monoclinic Zr₃ON(111̄) slab (C2/m) | DFT-r2SCAN | surface formation energy: 1.97 J/m²
tetragonal Ta₂Bi₂CaO₉ (I4/mmm) | r2SCAN+rVV10 | theoretical density: 8.73 g cm⁻³ | formation energy ΔE_cp relative to the most competing phases: 49 meV/atom | cohesion energy: 6.16 eV atom⁻¹
Zr3GaC4 (Pm-3m) | DFT-r2SCAN | bulk modulus B: 207 GPa
hexagonal Bi₃Sn₁₀In₃ (P6̄2m) | r2SCAN+rVV10, with independent particles | Im(ñ) of the film at 193 nm: 1.93 | 193 nm refractive index (RI) of the film: 0.27
WPt12 (Im-3) | DFT-r2SCAN | formation energy: -0.07 eV atom⁻¹
trigonal SnCaTeO₆ (P312) | DFT-r2SCAN | G: 55 GPa | Young's modulus: 141 GPa
monoclinic Al₂Cu₂TeSe₃ (C2) | a thermal average over PBEsol's bands (fitted to HSE06's, with spin-orbit coupling) | HSE06 hole conductivity mass m*_cond: 0.762 m_0
rhombohedral LuNaO₂ (R3̄m) | r2SCANh | low-frequency dielectric constant: 12.9
tetragonal HgMgGe₂P₄ (I4̄) | r2SCAN+rVV10 | formation energy: -0.20 eV atom⁻¹
rhombohedral AgPt₂Mg₄ (R3̄m) | DFT-r2SCAN | net magnetic moment μ: 0.00 μB/atom
tetragonal ReLa₂O₅(101) slab (I4/m) | DFT-r2SCAN | surface formation energy: 0.96 J/m²
monoclinic IrSrO₄ (C2/c) | r2SCAN, with HSE06's ε∞ | low-frequency dielectric constant: 12.7
monoclinic GaIn₂Cu₃S₆ (C2) | DFT-HSE06 | calculated minimum direct energy gap: 1.55 eV | theoretical density: 4.57 g cm⁻³ | formation energy ΔE_cp relative to the most competing phases: 4 meV/atom
rhombohedral Cu₃Ir (R3̄m) | DFT-r2SCAN | theoretical density: 12.80 g cm⁻³ | formation energy ΔE_cp relative to the most competing phases: 53 meV/atom | cohesion energy: 4.65 eV atom⁻¹ | total DOS at the Fermi energy: 0.51 per eV per atom
rhombohedral In₃SiO₆ (R3̄) | r2SCAN with the coupling to phonons | r2SCAN Sommerfeld coefficient: 4.42 mJ/(mol K²)
InAl2Sb3 (Cc) | r2SCANh | low-frequency dielectric constant: 12.3
WSe2 (R3m) | HSE06+D3 | formation energy: -0.63 eV atom⁻¹ [measured: WSe2 (P63/mmc): formation enthalpy -185.5 kJ/mol (powder, 298.15 K, fluorine combustion calorimetry)]
monoclinic Mn₂NiLi₅O₈ (C2/m) | Boltzmann equation in r2SCAN+U (remark: without scattering by spins) | r2SCAN+U Boltzmann-transport phonon thermal conductivity anisotropy factor (highest/lowest direction) at T = 300 K: 1.68 | smallest principal value of the lattice thermal conductivity tensor at 300 K from the Boltzmann transport equation with r²SCAN+U: 3.34 W/mK | κ_l,avg at T = 300 K from r²SCAN+U: 4.56 W/mK
AgMg2GaSe4 (I-42m), temperature: 300, mass of: Ag, mass: 63.5 | Boltzmann equation in r2SCAN, with Ag's mass set to 63.5 | directionally averaged κ_L at 300 K from the r2SCAN phonon BTE with one element's mass altered: 3.19 W/mK | lattice thermal conductivity along the most conductive direction at 300 K (BTE, r2SCAN, atomic mass of one element changed): 3.21 W/mK | smallest principal component of the lattice thermal conductivity tensor at 300 K from the Boltzmann transport equation with r²SCAN and a modified mass for one element: 3.18 W/mK | ratio of maximum to minimum directional lattice thermal conductivity at 300 K from the Boltzmann transport equation with r2SCAN and an altered atomic mass for one element: 1.01 | isotopically pure average lattice thermal conductivity at 300 K (r2SCAN, BTE, one element's mass changed): 3.25 W/mK | mean phonon Γ/ω at 300 K (r2SCAN BTE, atomic mass of one species altered): 1.72 %
orthorhombic NiMoB₂(210) slab (Pnma), spin polarization neglected | DFT-r2SCAN | workfunction: 4.85 eV
orthorhombic Sn₃SrSe₄(021) slab (Cmmm) | DFT-r2SCAN | surface formation energy: 0.21 J/m²
orthorhombic MgGe₂O₅ (Cmcm) | DFT-r2SCAN | κ_lat along the a axis at 300 K from the phonon Boltzmann equation in r2SCAN: 6.23 W/mK | lattice thermal conductivity along the b axis at 300 K (BTE, r2SCAN): 7.00 W/mK | c-axis lattice thermal conductivity at 300 K from the Boltzmann transport equation with r2SCAN: 7.16 W/mK | r2SCAN BTE mean free path Λ_50 at 50% thermal conductivity accumulation at 300 K: 48.9 nm | mean κ_lat at 300 K with no phonon–isotope scattering (r2SCAN phonon BTE): 6.85 W/mK | Γ_4ph/Γ_total of heat-carrying phonons at 300 K (r2SCAN, BTE): 8.7 %
monoclinic In₂F₃ (P2₁/c) | r2SCAN+rVV10 | G: 6 GPa | Young's modulus: 16 GPa
Lu6WO12 (R-3) | r2SCAN+rVV10 | net magnetic moment μ: 0.00 μB/atom
tetragonal AlKF₄ (P4/mbm) | r2SCAN+rVV10 | atomic volume: 12.7 Å^3/atom [measured: volume 13.04 Å³/atom (diffraction)]
RuIr2Te6 (C2/m) | DFT-r2SCAN (remark: metallic, and in good metals electrons carry most of the heat) | Debye average elastic wave velocity (v_m): 2.72 km/s | highest acoustic velocity v_max over all propagation directions: 5.04 km/s | min. single-crystal sound speed (all directions): 2.12 km/s | acoustic impedance Z (polycrystal): 40.9 MRayl | κ_min (Cahill, 300 K): 0.58 W/mK
cubic SnZr₃O₈ (P4̄3m) | DFT-r2SCAN | G: 45 GPa | Young's modulus: 126 GPa
majindeite (Mo₃Mg₂O₈), (101̄2)-oriented surface | r2SCAN+U (remark: may be polar) | surface formation energy: 1.51 J/m²
orthorhombic Cr₃SiB₄ (Pmmm), wavelength: 633, thickness: 10 | DFT-PBEsol | colour coordinate b*: 11 | chroma: 11 | solar absorptivity of a planar surface: 43 % | visible light transmittance of a film 10 nm thick: 19 % | spectral width of the hyperbolic region: 0.00 eV | reflectance difference between polarizations at 633 nm: 7 points
Cr2TeO6 (P42/mnm) | r2SCAN+U | G: 117 GPa | Young's modulus: 299 GPa
wolframite-type WZnO₄(010) slab | DFT-r2SCAN | ionization potential: 7.46 eV
GdO(NO3) (Aem2) | DFT-HSE06 | calculated E_gap: 5.04 eV